First-principles data

Task: estimate the DD-RSH-CAM result for a neutral gallium antisite on the indium site in ordered In0.25Ga0.75N (Pmm2) (32-atom cell).
Answer: theoretical maximum gap around the Fermi energy 2.456 eV and theoretical energy of the lowest unoccupied state relative to the highest occupied state 2.456 eV
Experimentally, In0.25Ga0.75N (alloy, P63mc) has a band gap of 2.55 eV (film, 105 nm, 295 K, optical transmission).

Q: What does r2SCAN+rVV10 give for chalcopyrite AlAgTe2?
A: The theoretical maximum gap around the Fermi energy is 1.713 eV and the theoretical energy of the lowest unoccupied state relative to the highest occupied state is 1.713 eV.
As measured, it has a band gap of 2.27 eV.

Task: estimate the HSE06 hybrid DFT result for substitutional cesium on the francium site in Pd3Fr2Te4 (Fmmm) (1 in 8).
Answer: theoretical maximum gap around the Fermi energy 1.351 eV and theoretical energy of the lowest unoccupied state relative to the highest occupied state 1.351 eV

Task: estimate the r2SCAN meta-GGA result for Br substituting for S (next to 6 Pb) in Pb3Sn2S2Se3 (R3m) (12.5% Br).
Answer: theoretical maximum gap around the Fermi energy 0.366 eV and theoretical energy of the lowest unoccupied state relative to the highest occupied state 0.000 eV

Q: What does HSE06 hybrid DFT give for Ag3NO3Se (R3c)?
A: The theoretical maximum gap around the Fermi energy is 2.022 eV and the theoretical energy of the lowest unoccupied state relative to the highest occupied state is 2.022 eV.

Task: estimate the r2SCAN+rVV10 result for substitutional tin on the titanium site in Ruddlesden-Popper TiSr2O4 (1 in 5).
Answer: theoretical maximum gap around the Fermi energy 2.858 eV and theoretical energy of the lowest unoccupied state relative to the highest occupied state 2.858 eV
As measured, undoped TiSr2O4 (I4/mmm) has a band gap of 3.52 eV (powder, 295 K, diffuse reflectance).

Task: estimate the DD-RSH-CAM result for BaSi2TeO8 (C2/m).
Answer: theoretical maximum gap around the Fermi energy 7.049 eV and theoretical energy of the lowest unoccupied state relative to the highest occupied state 7.049 eV

Q: What does HSE06 hybrid DFT give for P substituting for As in CaMgAsO4F (C2/c) (1 in 4)?
A: The theoretical maximum gap around the Fermi energy is 6.475 eV and the theoretical energy of the lowest unoccupied state relative to the highest occupied state is 6.475 eV.

Task: estimate the r2SCAN meta-GGA result for substitutional phosphorus on the germanium site (next to 4 Pt) in NiPt3Ti4Ge4 (Amm2) (1 in 8).
Answer: theoretical maximum gap around the Fermi energy 0.853 eV and theoretical energy of the lowest unoccupied state relative to the highest occupied state 0.000 eV

Q: What does HSE06 hybrid DFT give for substitutional tin on the phosphorus site in ZrP2S6 (P4_2/m) (1 in 8)?
A: The theoretical maximum gap around the Fermi energy is 2.388 eV and the theoretical energy of the lowest unoccupied state relative to the highest occupied state is 0.000 eV.

Q: What does DD-RSH-CAM give for substitutional manganese on the indium site in hexagonal InGdO3 (1 in 6)?
A: The theoretical maximum gap around the Fermi energy is 4.331 eV, the theoretical energy of the lowest unoccupied state relative to the highest occupied state is 4.331 eV, the net magnetic moment of the simulation cell (spin only) is 46 μ_B and the largest single-site spin moment (m_max) is 6.989 μ_B.

Task: estimate the HSE06 hybrid DFT result for AuKSe2 (P4/mbm).
Answer: theoretical maximum gap around the Fermi energy 1.740 eV and theoretical energy of the lowest unoccupied state relative to the highest occupied state 1.740 eV

Q: What does HSE06 hybrid DFT give for substitutional yttrium on the lutetium site in Al5Lu3O12 (Ia-3d) (1 in 12)?
A: The theoretical maximum gap around the Fermi energy is 6.595 eV and the theoretical energy of the lowest unoccupied state relative to the highest occupied state is 6.595 eV.
Experimentally, undoped Al5Lu3O12 (Ia-3d) has an optical gap of 7.28 eV (8 K, host exciton peak).

Q: What does DD-RSH-CAM give for W substituting for Mg in bridgmanite (MgSiO3) (Pnma) (1 in 8)?
A: The theoretical maximum gap around the Fermi energy is 5.688 eV, the theoretical energy of the lowest unoccupied state relative to the highest occupied state is 5.688 eV, the net magnetic moment of the simulation cell (spin only) is 2 μ_B and the largest single-site spin moment (m_max) is 1.161 μ_B.
When undoped MgSiO3 (enstatite, Pbca) is measured, the band gap is 8.8 eV (300 K, normal-incidence specular reflectance).

Q: What does rev-vdW-DF2 give for a neutral tungsten antisite on the molybdenum site (site 1 of 2) in Mo2W2Se3Te5 (P3m1) (36-atom cell)?
A: The theoretical maximum gap around the Fermi energy is 0.584 eV and the theoretical energy of the lowest unoccupied state relative to the highest occupied state is 0.584 eV.

Task: estimate the HSE06 hybrid DFT result for neutral fluorine in an interstitial position in ordered CsBr0.6I0.4 (C2/m) (30-atom cell) (remark: doubtful: the k-mesh, or the interpolation on it, may be too coarse).
Answer: theoretical maximum gap around the Fermi energy 4.835 eV

Task: estimate the HSE06 hybrid DFT result for PbBrI (Pnma).
Answer: theoretical maximum gap around the Fermi energy 3.558 eV and theoretical energy of the lowest unoccupied state relative to the highest occupied state 3.558 eV

Q: What does HSE06 hybrid DFT give for substitutional phosphorus on the sulfur site in Cd3STe2 (Imm2) (1 in 5)?
A: The theoretical maximum gap around the Fermi energy is 1.350 eV and the theoretical energy of the lowest unoccupied state relative to the highest occupied state is 0.000 eV.

Task: estimate the r2SCAN meta-GGA result for substitutional arsenic on the sulfur site (site 1 of 3) in wurtz-stannite ZnCu2SiS4 (1 in 16).
Answer: theoretical maximum gap around the Fermi energy 1.326 eV and theoretical energy of the lowest unoccupied state relative to the highest occupied state 0.038 eV
In experiments on undoped ZnCu2SiS4 (orthorhombic wurtz-stannite, Pmn21), the optical gap is 3.25 eV (optical band edge).

Q: What does HSE06 hybrid DFT give for substitutional tellurium on the silicon site in β-SiC (1 in 16)?
A: The theoretical maximum gap around the Fermi energy is 2.004 eV and the theoretical energy of the lowest unoccupied state relative to the highest occupied state is 0.000 eV.
In experiments on undoped SiC (β, sphalerite, F-43m), the band gap is 2.3 eV (298 K).

Q: What does DFT (PBEsol) give for a neutral Tl-on-Pb antisite in Tl2PbHfSe4 (C2/c) (32-atom cell)?
A: The theoretical maximum gap around the Fermi energy is 0.469 eV and the theoretical energy of the lowest unoccupied state relative to the highest occupied state is 0.000 eV.

Q: What does HSE06 hybrid DFT give for C substituting for Se in zinc-blende ZnSe (F-43m) (12.5% C) (remark: doubtful: the cells may be in different spin or electronic states, so their differences needn't come from the stated change)?
A: The theoretical maximum gap around the Fermi energy is 2.202 eV, the net magnetic moment of the simulation cell (spin only) is 0.298 μ_B and the largest single-site spin moment (m_max) is 0.107 μ_B.
In the lab, undoped ZnSe (zincblende, F-43m) shows a band gap of 2.82 eV (0 K).

Task: estimate the HSE06 hybrid DFT result for Sn2Ge2AsO7 (Cm) (far pair).
Answer: theoretical maximum gap around the Fermi energy 0.911 eV, theoretical energy of the lowest unoccupied state relative to the highest occupied state 0.911 eV, net magnetic moment of the simulation cell (spin only) 2 μ_B and largest single-site spin moment (m_max) 0.482 μ_B

Q: What does HISS give for wurtzite GaN (P63mc)?
A: The theoretical maximum gap around the Fermi energy is 4.048 eV and the theoretical energy of the lowest unoccupied state relative to the highest occupied state is 4.048 eV.
As measured, it has a band gap of 3.5 eV (wurtzite).